Simulation summary

According to DFT-PBEsol, tetragonal ZnCdSe2 (space group P-4m2, tetragonal) has a lattice constant a of 4.124 Å, a unit-cell parameter c of 5.916 Å, a density of 5.541 g/cm³ and an average nearest-neighbour interatomic distance of 2.500 Å. According to DFT-PBEsol, monoclinic InNaS2 (space group C2/m, monoclinic) has a lattice constant a of 6.580 Å, a b-axis lattice constant of 3.801 Å, a unit-cell parameter c of 6.983 Å, a density of 4.045 g/cm³, an average nearest-neighbour interatomic distance of 2.693 Å and an average distance from S to its 6 nearest neighbors of 2.754 Å. According to DFT-PBEsol, cubic barium chloride has a lattice constant a of 7.223 Å, a density of 3.670 g/cm³, an average nearest-neighbour interatomic distance of 3.128 Å and an average distance from Ba to its 8 nearest neighbors of 3.128 Å. When it is measured, a = 7.311 Å (fluorite). When BaCl2 (Pnma) is measured, the density is 3.9 g/cm³ (298 K). At the DFT-PBEsol level, tetragonal Ni2Ta (space group I4/mmm, tetragonal) (uniaxial [110] strain of +1%) shows a lattice constant a of 3.149 Å, a unit-cell parameter c of 7.772 Å, a density of 12.86 g/cm³, an average nearest-neighbour interatomic distance of 2.564 Å, a minimum distance from Ta to its nearest neighbors of 2.564 Å and a maximum distance from Ta to its first-shell neighbors of 2.593 Å. Measurements on unstrained Ni2Ta (I4/mmm) find a = 3.154, c = 7.905 Å (diffraction). At the DFT-PBEsol level, O3-RhNaO2 (space group R-3m, rhombohedral) ((0001) biaxial strain, ε = +2%) shows a lattice constant a of 3.189 Å, a unit-cell parameter c of 15.01 Å, a density of 5.951 g/cm³, an average nearest-neighbour interatomic distance of 2.158 Å, a minimum distance from O to its nearest neighbors of 2.077 Å and a maximum distance from O to its first-shell neighbors of 2.077 Å. In experiments on unstrained RhNaO2 (R-3m), a = 3.097, c = 15.527 Å (diffraction). At the DFT-PBEsol level, tetragonal CdTi (space group P4/nmm, tetragonal) shows a lattice constant a of 2.857 Å, a unit-cell parameter c of 8.913 Å, a density of 7.317 g/cm³ and an average nearest-neighbour interatomic distance of 2.832 Å. In experiments on it, a = 2.904, c = 8.954 Å (B11). According to DFT-PBEsol, fluorite-type strontium chloride (uniaxial [111] strain of -4.5%) has a lattice constant a of 6.883 Å, a density of 3.238 g/cm³, an average nearest-neighbour interatomic distance of 2.908 Å, a minimum distance from Cl to its nearest neighbors of 2.908 Å, a maximum distance from Cl to its first-shell neighbors of 3.005 Å and an average lateral strain of 1.769 %. When unstrained SrCl2 (C1 (fluorite or antifluorite type), Fm-3m) is measured, a = 6.98 Å. When unstrained SrCl2 (fluorite, Fm-3m) is measured, the density is 3.052 g/cm³ (300 K, X-ray). At the DFT-PBEsol level, tetragonal CuK2Br4 (space group P4/mmm, tetragonal) (remark: doubtful) shows a lattice constant a of 7.305 Å.